Computed values

When MgPo (F-43m) is calculated with r2SCAN+rVV10, the average electron effective mass is 0.12 m₀.
When TlSbO3 (R-3) is calculated with HSE06 with spin-orbit coupling where it matters, over all directions, the average electron effective mass is 0.90 m₀.
When pseudobrookite-type Sc2TiO5 is calculated with HSE06 with spin-orbit coupling where it matters, over all directions, the average electron effective mass is 4.06 m₀.
When MgGa2GeN4 (I-42m) is calculated with HSE06 with spin-orbit coupling where it matters, over all directions, the average electron effective mass is 0.23 m₀.
When Li2SnTeO6 (Pnn2) is calculated with r2SCAN, without spin-orbit coupling, over all directions, the average electron effective mass is 0.46 m₀.
When melilite-type Ba2MgSi2O7 is calculated with r2SCAN+rVV10, the average electron effective mass is 0.49 m₀.
When LaScTeO6 (P-31c) is calculated with HSE06 with spin-orbit coupling where it matters, over all directions, the average electron effective mass is 0.86 m₀.
We ran r2SCAN+rVV10 on SrCaTbBiO6 (P-1) and found that its average electron effective mass is 0.66 m₀.
When corundum-type Mg4Ta2O9 is calculated with r2SCAN, without spin-orbit coupling, over all directions, the average electron effective mass is 1.42 m₀.
When SrMg2As2 (P-3m1) is calculated with r2SCAN, without spin-orbit coupling, over all directions, the average electron effective mass is 0.39 m₀.
We ran r2SCAN, without spin-orbit coupling, over all directions on Sr2GeS4 (P2_1/m) and found that its average electron effective mass is 1.00 m₀.
We ran r2SCAN on wurtzite-stannite Cu2CdSiS4 and found that its average electron effective mass is 0.26 m₀.
We ran HSE06 with spin-orbit coupling where it matters, over all directions on Dy2ScNbO7 (Imma) (remark: without spin-orbit coupling) and found that its average electron effective mass is 1.04 m₀.
When Bi3GaO6 (Cmc21) is calculated with HSE06 with spin-orbit coupling where it matters, over all directions, the average electron effective mass is 1.07 m₀.
We ran HSE06 with spin-orbit coupling where it matters, over all directions on TlY3O6 (Ia-3) (carriers: electrons) and found that its average electron effective mass is 0.37 m₀.
We ran r2SCAN+rVV10 on zinc-blende GaP (F-43m) and found that its average electron effective mass is 0.34 m₀. In experiments on it, the electron mass is 0.25 m_e (n-type, cyclotron mass, B along [100], pulsed-field cyclotron resonance).
We ran HSE06 with spin-orbit coupling where it matters, over all directions on α-AgGaO2 (R-3m) and found that its average electron effective mass is 0.37 m₀.
We ran r2SCAN on Bi2O2Se (I4/mmm) and found that its average electron effective mass is 0.19 m₀. In the lab, it shows an electron mass of 0.17 m_e (tetragonal anti-ThCr2Si2 type, single crystal, in the basal plane, Shubnikov-de Haas).
When BaMg2O3 (Immm) is calculated with HSE06 with spin-orbit coupling where it matters, over all directions, the average electron effective mass is 0.55 m₀.
When LiLa(CN2)2 (P2_1/m) is calculated with r2SCAN+rVV10, without spin-orbit coupling, over all directions, the average electron effective mass is 3.01 m₀.
When quartz-type AlAsO4 is calculated with r2SCAN, without spin-orbit coupling, over all directions, the average electron effective mass is 0.51 m₀.
When thortveitite-type Sc2Ge2O7 (C2/m) is calculated with HSE06 with spin-orbit coupling where it matters, over all directions, the average electron effective mass is 0.58 m₀.
When Th2AsON (P3m1) is calculated with HSE06 with spin-orbit coupling where it matters, over all directions, the average electron effective mass is 0.77 m₀.
We ran HSE06 with spin-orbit coupling where it matters, over all directions on Ca2BiO2(AsO4) (Cmc2_1) and found that its average electron effective mass is 1.04 m₀.
When HfSnO4 (Cmmm) (carriers: electrons) is calculated with HSE06 with spin-orbit coupling where it matters, over all directions, the average electron effective mass is 0.37 m₀.
When beta-NaFeO2-type LiGaSe2 is calculated with r2SCAN+rVV10, the average electron effective mass is 0.31 m₀.
We ran HSE06 with spin-orbit coupling where it matters, over all directions on MgSn2O5 (Cmcm) and found that its average electron effective mass is 0.31 m₀.
We ran HSE06 with spin-orbit coupling where it matters, over all directions on tetragonal Ruddlesden-Popper Sr3Hf2O7 and found that its average electron effective mass is 0.53 m₀.
We ran HSE06 with spin-orbit coupling where it matters, over all directions on ZnBeSi2N4 (I-4) and found that its average electron effective mass is 0.42 m₀.
When Na2CN2 (C2/m) is calculated with r2SCAN+rVV10, without spin-orbit coupling, over all directions, the average electron effective mass is 0.70 m₀.
When GeSiS4 (I-4) is calculated with r2SCAN, without spin-orbit coupling, over all directions, the average electron effective mass is 1.03 m₀.
When brownmillerite-type Ca2Al2O5 is calculated with r2SCAN+rVV10, the average electron effective mass is 0.51 m₀.